## Cd2HgBe2S5 (R3m)
HSE results
cell volume per atom: 20.8 Å^3/atom

## hexagonal Fe₃GaSi₂ (P6/mmm)
PET-OMat-S (machine-learned potential) results
cell volume per atom: 13.5 Å^3/atom

## orthorhombic RuCu₃Al₄ (Cmmm)
GGA-PBEsol results
cell volume per atom: 12.9 Å^3/atom

## tetragonal ZnMgS₂ (P4/mmm)
r²SCAN+D4 results
cell volume per atom: 16.7 Å^3/atom

## GaAl2N3 (P3m1), +2% biaxial strain in the (0001) plane
GGA-PBEsol results
cell volume per atom: 11.1 Å^3/atom

## monoclinic NbOCl₂Br (C2/m)
PET-OMat-S+D3(BJ) (machine-learned potential) results
cell volume per atom: 24.2 Å^3/atom

## Cs2KRbAu2P2 (Pm)
SevenNet-l3i5 (machine-learned potential) results
cell volume per atom: 34.1 Å^3/atom

## trigonal SrAg₂S₂ (P-3m1)
revTPSS results
cell volume per atom: 22.0 Å^3/atom

## monoclinic PbZn₃TeSSe₂ (Cm)
r²SCAN results
cell volume per atom: 25.8 Å^3/atom

## Y2ZnIn (P4/mmm), +1.2% uniaxial strain along [001]
HSE results
cell volume per atom: 24.8 Å^3/atom

## rhombohedral MgHgS₂ (R-3m), +0.5% biaxial strain in the (0001) plane
r²SCAN results
cell volume per atom: 24.3 Å^3/atom

## rhombohedral Y₂ScInN₄ (R3m)
r²SCAN results
cell volume per atom: 13.3 Å^3/atom

## trigonal SrPb₂Te₃ (P-3m1)
MS0 results
cell volume per atom: 35.6 Å^3/atom

## hexagonal Ca₂PdAgP₂ (P-6m2)
r²SCAN results
cell volume per atom: 20.4 Å^3/atom

## rhombohedral Zr₃N₄ (R-3m)
GGA-PBEsol results
cell volume per atom: 12.0 Å^3/atom
experiment: Zr3N4 (I-43d): volume 10.94 Å³/atom (diffraction)

## tetragonal AlYPd₂ (P4/mmm)
TM results
cell volume per atom: 17.3 Å^3/atom

## γ-N
PBEsol+D3(BJ) results
cell volume per atom: 20.5 Å^3/atom

## trigonal KRhS₂ (P-3m1)
r²SCAN results
cell volume per atom: 20.2 Å^3/atom

## half-Heusler LiInGe
LDA results
cell volume per atom: 19.9 Å^3/atom

## cubic Mn₃ZnC (Pm-3m), -2.4% biaxial strain in the (110) plane
HSE results
cell volume per atom: 13.0 Å^3/atom

## rhombohedral In₂Al₃P₄Sb (R3m), +2% biaxial strain in the (11-20) plane
GGA-PBEsol results
cell volume per atom: 24.7 Å^3/atom

## tetragonal Ni₄SeO₃ (I-42m)
HISS results
cell volume per atom: 11.7 Å^3/atom

## trigonal HfZrTi₂S₈ (P3m1), -1% uniaxial strain along [11-20]
r²SCAN+D3(BJ) results
cell volume per atom: 20.7 Å^3/atom

## tetragonal Au₂ZnSiTe₄ (I-4)
r²SCAN+rVV10 results
cell volume per atom: 28.7 Å^3/atom